Simulation summary

Formula & Space group & Case & Method & Remark & Result & experiment \\
\hline
orthorhombic AlIn$_{2}$P$_{2}$Sb & No. 44 & - & r2SCAN & doubtful: it includes the strain energy of another functional's geometry & E$_{f}$ -0.34 eV/atom & - \\
In2GaAlSb4 & Cm & - & PBEsol & - & mass per unit volume 5.344 g/cm3; mean distance to the closest neighbouring atom 2.696 Å; a 29.27 Å; unit cell dimension b 4.476 Å; unit-cell parameter c 7.745 Å; conventional unit cell angle β 95.04 degrees & - \\
tetragonal HfCuBaO$_{4}$ & No. 107 & - & PBEsol & - & a 3.776 Å; unit-cell parameter c 12.90 Å; mass per unit volume 8.001 g/cm3; mean distance to the closest neighbouring atom 2.077 Å & - \\
PbZrO3 & P4mm & +2.4% biaxial strain in the (100) plane & PBEsol & - & volume per atom 14.8 Å^3/atom & unstrained PbZrO3 (Pbam): volume 14.25 Å³/atom (300 K, diffraction) \\
InI & - & two-dimensional crystal, uniaxial strain of +1% in the sheet plane, transverse to the shortest primitive vector & HSE06 & - & ionization energy 5.27 eV & - \\
trigonal Zn$_{3}$S$_{2}$Se & No. 156 & P = 6 GPa & PW91 & - & volume per atom 19.6 Å^3/atom & - \\
tetragonal PbMg$_{2}$SbBr$_{3}$ & No. 123 & P = 1 GPa & LDA & - & calculated energy band gap 0.00 eV & - \\
monoclinic FeCrB$_{8}$ & No. 12 & - & PBEsol & doubtful & density of states within about 0.2 eV of the Fermi energy 0.109 states/eV per atom & - \\
tetragonal Cd$_{4}$SeTe$_{3}$ & No. 115 & constrained to the Hg$_{4}$SeTe$_{3}$ lattice & PBEsol & - & bulk modulus B$_{0}$ 41 GPa & - \\
CdCl2-type NiCl$_{2}$ & - & -1% (0001) biaxial strain & vdW-DF-C09 & without LO-TO splitting & top zone-centre optical mode 273 cm⁻¹ & - \\
trigonal Zn$_{2}$Cd$_{2}$S$_{3}$Se & No. 156 & - & GLLB-SC & - & directionally averaged hole effective mass (harmonic mean) 0.409 m0 & - \\
rhombohedral Ru$_{3}$Pt & No. 166 & uniaxial strain ε = -4.5% along [1$\bar{1}$00] & PBEsol & - & volume per atom 13.5 Å^3/atom & - \\
Ba3Al2In2 & Immm & - & PBEsol & - & E$_{f}$ -0.29 eV/atom & - \\
monoclinic IrNa$_{2}$O$_{3}$ & No. 12 & - & PBE & - & minimum distance from Ir to its nearest neighbors 2.057 Å; longest Ir–neighbour distance in the first coordination sphere 2.072 Å & - \\
rhombohedral double perovskite TaBiBa$_{2}$O$_{6}$ & - & +1% (0001) biaxial strain & PBE & - & a 6.216 Å; unit-cell parameter c 14.73 Å; mass per unit volume 7.687 g/cm3; mean distance to the closest neighbouring atom 2.208 Å; minimum distance from Ta to its nearest neighbors 2.019 Å; longest Ta–neighbour distance in the first coordination sphere 2.019 Å & - \\
orthorhombic AuNaCl$_{2}$ & No. 38 & - & PBE & - & density of states within about 0.2 eV of the Fermi energy 0.086 states/eV per atom & - \\